Computed values

Crystal  Space group  Case  Theory  Remark  Calculated E_gap [eV]  measured
PbLa2SnO6  R3  -  HSE06  -  3.8  -
Pb2SiGe2C  P3m1  -  HSE03  -  0.0  -
SrTiSi2O7  Cmcm  under uniaxial strain of +1.5% in the [001] direction, other dimensions fixed  HISS  -  6.8  -
Al2BP2As  I-4m2  under uniaxial strain of +2% in the [100] direction, other dimensions fixed  HSE06  -  1.4  -
SrV2O6 (strontium metavanadate)  C2/m  -  DD-r2SCANH  -  4.7  -
Cs2PbBr4  C2/m  +2% biaxial strain parallel to (010), zero out-of-plane strain  DD-RSH-CAM  -  5.1  -
Pb3HgSTe3  Amm2  -  r²SCAN  -  0.7  -
WSn3S5Se3  Pm  -  BEEF-vdW  doubtful: it relaxed to a cell whose proportions differ from the given one's by over 8%  0.0  -
PtS2Cl6  P-1  -  N12  -  1.7  -
MgZn2Ga3  Cmmm  -  HSE06  -  0.0  -
B-type scandium oxide  -  under uniaxial strain of +1.5% in the [001] direction, other dimensions fixed  HISS  -  6.0  unstrained Sc2O3 (cubic, Ia-3): band gap = 6.0 eV
CSe2 (carbon diselenide)  Cmce  at 3 gigapascals  r²SCAN  -  1.7  -
Ca2In2I5Cl  Amm2  -  GW (G₀W₀@HSE06)  -  4.5  -
CaHgIn2F10  P-1  -  HSE06  -  4.6  -
RbCuCl2  C2/m  -  HSE06  -  4.8  -
Mn2NiPt9  P-3m1  -  HSE06  -  0.0  -
L12 ZrRh3  -  -  AM05  -  0.0  -
K2GeBr4  C2/m  biaxially strained by -0.5% in the (001) plane  r2SCAN+D3(BJ)  -  2.6  -
Sr2PbO4 (strontium orthoplumbate)  I4/mmm  at the lattice parameters of Sr2GeO4  GGA-PBEsol  -  1.8  Sr2PbO4 (Pbam): optical gap = 1.75 eV (roughly, at room temperature, by diffuse reflectance, on a powder)
Mg3Ta2NbN6  C2/m  -  LDA  -  0.0  -
CaRu2Zn2B  P4/mmm  -  HSE06  -  0.0  -
B2Al2P3As  P3m1  -  HSE06  -  1.3  -
Na2LiRhCl6  R3  under uniaxial strain of +1.6% in the [0001] direction, other dimensions fixed  r²SCAN  -  2.3  -
YAlF6  Fm-3m  +3% biaxial strain parallel to (001), zero out-of-plane strain  revTPSS  -  7.5  -
LiO  P-6m2  +1.5% shear strain between [0001] and [11-20]  HSE06  -  4.1  unstrained LiO (P63/mmc): optical gap = 3.0 eV (powder, 295 K, UV/Vis diffuse reflectance)
PoGa2S4  I4/m  +2.4% biaxial strain in the (001) plane  HSE06  -  2.6  -
Ta2MoCN2  Pm  -  HSE06  -  0.0  -
NiSi2 (nickel disilicide)  Pnnm  -  HSE06  -  0.0  -
NaCa2AgBr6  R3  -  HSE06  -  4.6  -
Pb4S2SeTe  P4mm  +3% uniaxial deformation along [100]  HISS+SOC  doubtful: the gap is so narrow that the bands may be crossed or inverted  0.0  -
α-lead fluoride  -  -  HSE06  -  5.6  PbF2 (cubic, Fm-3m): band gap = 5.0 eV
SiSSe  Cc  -  HSE06  -  3.8  -